Compound  Space group  Case  lab value  Theory  Remark  Result
C7H7Cl2CuN7  P-1  -  -  HSE06+D3(BJ)  -  magnetization M 0.04 μB per atom
In2Pb7  #162  same cell size and shape as In2Sn7  -  vdW-DF-cx  -  density of states within about 0.2 eV of the Fermi energy 0.393 states/eV per atom
K2WF6  #189  -  -  PBEsol+U  -  density of states within about 0.2 eV of the Fermi energy 1.020 states/eV per atom
Mn5Co6Ge  #71  -  -  r²SCAN  without LO-TO splitting  maximum zone-center phonon frequency (no LO-TO splitting) 313 cm^-1
SrLiTeF  #129  -  -  GGA-PBEsol  -  density ρ 4.675 g/cm³; average nearest-neighbor distance 2.619 angstrom; lattice parameter a 4.272 angstrom; unit-cell parameter c 9.388 angstrom; average distance from the Li site to its 8 nearest neighbors 2.882 angstrom
K2MnCl4Br2  #139  ε = +2.4% along [001], all other strain components zero  -  WC  -  magnetization M 0.33 μB per atom
Mn5B6  #65  in the ferromagnetic phase  -  HSE  -  magnetization M 1.33 μB per atom
AlSb  -  -  static permittivity 11 (zincblende)  GGA-PBEsol  -  total (electronic + ionic) dielectric constant 13.2
Y2Mn3CoSi4  #115  -  -  r²SCAN  doubtful  volume 15.6 Å³/atom
SrTiO3  #99  -  SrTiO3 (Pm-3m): band gap 3.2 eV (powder, photoelectrochemical photocurrent spectrum)  GW (G0W0@PBEsol)  -  theoretical VBM–CBM gap 3.46 eV
C12H24N2S2  P-1  at 3 GPa  -  HISS  -  theoretical VBM–CBM gap 3.23 eV
CdFe2O4  #74  same cell size and shape as MgFe2O4  -  HSE  doubtful: two programs disagree under PBEsol  average nearest-neighbor distance 1.894 angstrom
CdZn2STe2  C222  +1% biaxial strain in the (001) plane  -  LDA  -  volume 23.8 Å³/atom
Nb4O5  P42/nmc  +2.4% biaxial strain in the (100) plane  -  r²SCAN  -  density of states within about 0.4 eV of the Fermi energy 0.344 states/eV per atom; mean in-plane normal stress in the tension-positive convention 8.844 GPa
SrCoIn  #62  -  -  HSE  -  density of states within about 0.4 eV of the Fermi energy 0.641 states/eV per atom; shear modulus (VRH average) 22.23 GPa; modulus of elasticity (Hill average) 57.88 GPa; VRH Poisson's ratio 0.302; polycrystalline P-wave velocity 3.512 km s⁻¹; shear sound speed (polycrystalline) 1.872 km s⁻¹
tetragonal SrWO4  -  [110] axis strained uniaxially by +1.5%  -  mBJ  -  me* 3.92 mₑ
Ag2CdSiS2Se2  #5  (001) biaxial strain, ε = +1.6%  -  HSE  -  E_onset (α = 10 μm⁻¹) 3.393 eV; 589 nm reflectivity 19.66 %; real part of the complex refractive index at 589 nm 2.587; optical extinction coefficient at a wavelength of 589 nm 0.114; real part of the complex refractive index at 193 nm 2.110; optical extinction coefficient at a wavelength of 193 nm 1.431
EuSe2  #139  -  -  GGA-PBEsol  -  density ρ 7.344 g/cm³; average nearest-neighbor distance 2.895 angstrom; lattice parameter a 4.020 angstrom; unit-cell parameter c 17.35 angstrom; closest interatomic contact involving europium 2.922 angstrom
CoNiCu  #156  P = 4 GPa  -  optB88-vdW  -  density of states within about 0.2 eV of the Fermi energy 1.025 states/eV per atom; avg. Fermi velocity vF 3.074 10⁵ m/s; spin polarization around the Fermi energy -66.18 %; largest local spin magnetic moment μ_spin 1.488 μB
chalcopyrite CuGaS2  -  [110] axis strained uniaxially by -1%  unstrained CuGaS2 (I-42d): hole mass 0.69 m_e (single crystal, Hall-effect analysis)  PBEsol+D3  -  hole conductivity effective mass (directional harmonic mean) 0.367 mₑ
YCo2Si2  #139  P = 10 GPa  -  HSE  -  theoretical VBM–CBM gap 0.00 eV
La2Ni4AuSi3  #115  -  -  rSCAN  -  density of states within about 0.2 eV of the Fermi energy 0.651 states/eV per atom
K3Na2AuO2Te  #115  (001) biaxial strain, ε = +1%  -  HSE  -  theoretical VBM–CBM gap 2.65 eV
C2H12F6N6Ti  C2/m  -  -  HSE06+D3  -  d_min(Ti–first shell) 1.869 angstrom; distance from Ti to its farthest first-shell neighbor 1.871 angstrom
Co2Sn3  #116  -  -  r²SCAN  doubtful: it includes the strain energy of another functional's geometry  formation energy 0.17 eV per atom
Cu3NiAl6  #38  -  -  PET-OMat-S (machine-learned potential)  -  lowest zone-center optical phonon frequency (negative if imaginary) 76.54 cm^-1
UGa  #187  -  -  LDA (VWN)  doubtful  magnetization M 0.00 μB per atom
Co2Ni3Pd3  #10  [010] axis strained uniaxially by +2%  -  r²SCAN  -  magnetization M 0.89 μB per atom
MnFe2Pt9  #123  -  -  r²SCAN  not the ground state  volume 14.8 Å³/atom
PtCo8  #139  -  -  PBEsol+DMFT  -  largest lasting magnetic moment of any d shell in the paramagnetic regime 0.902 μB; largest instantaneous d-shell moment m_inst 1.668 μB; quasiparticle mass renormalization 2.468
Hg2Cd3Se3Te2  #8  -  -  LDA  doubtful: it includes the strain energy of another functional's geometry  formation energy -0.31 eV per atom
Sc3Ir2Mg3  P-62m  -  -  MS-B86bl  -  volume 20.1 Å³/atom